First-principles data

Within DFT (r2SCAN), MoCoNi2 [Cmcm] is found to have a mean Bader basin volume (Mo) of 13.0 Å³, a mean Bader basin volume (Co) of 11.0 Å³ and a mean Bader basin volume (Ni) of 11.2 Å³. SrPtCu2 [R3m] was studied in DFT (r2SCAN), where its mean Bader basin volume (Sr) equals 20.6 Å³, its mean Bader basin volume (Pt) equals 27.2 Å³ and its mean Bader basin volume (Cu) equals 17.6 Å³. Sr2InAlSe5 [Cmc21] was studied in r²SCAN+rVV10 shifted to the HSE06 gap, where its refractive index at long wavelengths equals 2.50, its electronic permittivity equals 6.24, its refractive index at 589 nm equals 2.73, its birefringence at long wavelengths equals 0.052, its birefringence at 589 nm equals 0.070 and its onset of direct absorption at 1 per μm equals 2.30 eV. C26H36N4O8Zn [P-1] was studied in r²SCAN+rVV10, where its field gradient Vzz (Zn) equals -3.52 ×10²¹ V/m², its field gradient's asymmetry (Zn) equals 0.25, its quadrupole coupling size (Zn) equals 10.4 MHz and its highest NQR line (Zn) equals 3.08 MHz. ZrMn6GaGe5 [P-6m2] was studied in DFT (r2SCAN), where its largest spin moment within a sphere equals 2.46 μB and its best other order less best altermagnet equals -74 meV per magnetic atom. Within DFT (r2SCAN), CoAuZn6 [C2/m] is found to have a volume of 14.2 Å³ per atom. Within DFT (r2SCAN), Zr3P [Pnma] is found to have a formation energy of -0.93 eV per atom. Ti3Rh2 [P4/mmm] was studied in DFT (r2SCAN), where its mean Bader basin volume (Ti) equals 11.7 Å³ and its mean Bader basin volume (Rh) equals 20.3 Å³. Within DFT (r2SCAN), Sc2ZrZn6 [P6/mmm] is found to have a net magnetic moment of 0.10 μB per atom. Mg18In11 [Cm] was studied in DFT (r2SCAN), where its states at the Fermi level per eV per atom of its element (In 5s) equals 0.10 and its states at the Fermi level per eV per atom of its element (In 5p) equals 0.34. Within hybrid DFT (HSE06), NiF3 [P2/m] is found to have a computed least direct gap of 5.05 eV. Ca6YSe8 [Fm-3m] was studied in r²SCAN+rVV10, where its nearest neighbours (Y–Se) equals 2.86 Å and its nearest neighbours (Ca–Se) equals 2.94 Å. Within DFT (r2SCAN), Ba2In [Pnma] is found to have a states at the Fermi level of 1.28 per eV per atom. Sr6ZnTc2O12 [C2/m] was studied in DFT (r2SCAN), where its quadrupole coupling size (Tc) equals 10.3 MHz and its highest NQR line (Tc) equals 1.57 MHz. NbCuGeSi [P4/nmm] was studied in DFT (r2SCAN), where its formation energy equals -0.37 eV per atom. Within hybrid DFT (HSE06), KBeMnS3 [Cmcm] is found to have a computed least direct gap of 1.23 eV. Within DFT (r2SCAN), MgZnSeS [P3m1] is found to have a mean Bader basin volume (Mg) of 6.4 Å³, a mean Bader basin volume (Zn) of 14.3 Å³, a mean Bader basin volume (Se) of 34.7 Å³ and a mean Bader basin volume (S) of 35.8 Å³. Fr3Ni2O4 [P21/m] was studied in r²SCAN+U, where its nearest neighbours (Ni–O) equals 1.81 Å and its nearest neighbours (Fr–O) equals 2.94 Å. Within r²SCAN+rVV10 shifted to the HSE06 gap, Ag2SnTe2 [Pm] is found to have a computed onset above band gap of 0.15 eV, an onset of direct absorption at 10 per μm of 1.46 eV, a direct absorption at 589 nm of 48 per μm and an efficiency of an ideal solar cell 0.5 μm thick by direct absorption of 18.0 %. SrAu10In [Pmmm] was studied in DFT (r2SCAN), where its electrons per atom (filled shells, Au 5d) equals 9.8, its band centre from the Fermi level (filled shells, Au 5d) equals -4.52 eV, its electrons per atom (filled shells, In 5s) equals 1.7, its band centre from the Fermi level (filled shells, In 5s) equals -4.61 eV, its electrons per atom (filled shells, In 5p) equals 1.8 and its band centre from the Fermi level (filled shells, In 5p) equals -3.66 eV. Sc4CoAg [F-43m] was studied in DFT (r2SCAN), where its states at the Fermi level equals 1.11 per eV per atom. Sb3AsTe3 [R-3m] was studied in hybrid DFT (HSE06), where its computed band gap with spin-orbit coupling equals 0.07 eV. Within r²SCAN shifted to the HSE06 gap, Zn5TeSe4 [I-4m2] is found to have a refractive index at long wavelengths of 2.53, an electronic permittivity of 6.41, a refractive index at 589 nm of 2.79, a birefringence at long wavelengths of 0.004, a birefringence at 589 nm of 0.042 and an onset of direct absorption at 1 per μm of 2.15 eV. Y3Rh4Zn4 [Immm] was studied in DFT (r2SCAN), where its interband ε2 (0.5 eV) equals 69, its interband ε2 (0.75 eV) equals 54, its interband ε2 (1 eV) equals 43, its interband ε2 (1.25 eV) equals 38, its interband ε2 (1.5 eV) equals 34 and its interband ε2 (2 eV) equals 28. AlRhO4 [I41md] was studied in DFT (r2SCAN), where its nearest neighbours (Al–O) equals 1.86 Å and its nearest neighbours (Rh–O) equals 1.92 Å. Within hybrid DFT (HSE06), HfTe6Cl6 [Pbcm] is found to have a computed band gap of 1.85 eV. Within r²SCAN + SOC, LiPbBiCl6 [P-31c] is found to have a valence spin splitting of 0.00 meV, a valence spin splitting coefficient α of 0.00 eV Å, a conduction spin splitting of 0.00 meV and a conduction spin splitting coefficient α of 0.00 eV Å. Sc5MgPt4 [P4/mmm] was studied in DFT (r2SCAN), where its permittivity at 633 nm (ε1) equals -5.8 and its permittivity at 633 nm (ε2) equals 10. Within r²SCAN+U, CsNp2F8 [C2/m] is found to have a sizes of spin moments (with spin-orbit coupling, Np) of 2.95 μB and a net spin moment (with spin-orbit coupling) of 6.74 μB per formula unit. Within r²SCAN+U, CuU2Si2O10(OH)2·6H2O [P-1] is found to have a mean Bader basin volume (Cu) of 9.7 Å³, a mean Bader basin volume (U) of 14.2 Å³, a mean Bader basin volume (H) of 1.8 Å³, a mean Bader basin volume (Si) of 2.9 Å³ and a mean Bader basin volume (O) of 17.2 Å³. Within DFT (r2SCAN), BaCaGa4 [Imm2] (remark: metallic, and in good metals electrons carry most of the heat) is found to have a bulk over shear modulus of 1.33, a longitudinal sound speed of 4.12 km/s, a transverse sound speed of 2.52 km/s, a mean sound speed of 2.78 km/s, a Debye temperature of 289 K and a minimum lattice thermal conductivity of 0.62 W/(m K). Within DFT (r2SCAN), YTaO4 [P21/c] is found to have a bulk over shear modulus of 2.07, a longitudinal sound speed of 6.70 km/s, a transverse sound speed of 3.63 km/s, a mean sound speed of 4.05 km/s, a Debye temperature of 512 K and a minimum lattice thermal conductivity of 1.4 W/(m K). In the lab, YTaO4 (C2/c) shows a mean speed of sound of 2.948 km/s (polycrystal, ultrasonic pulse echo).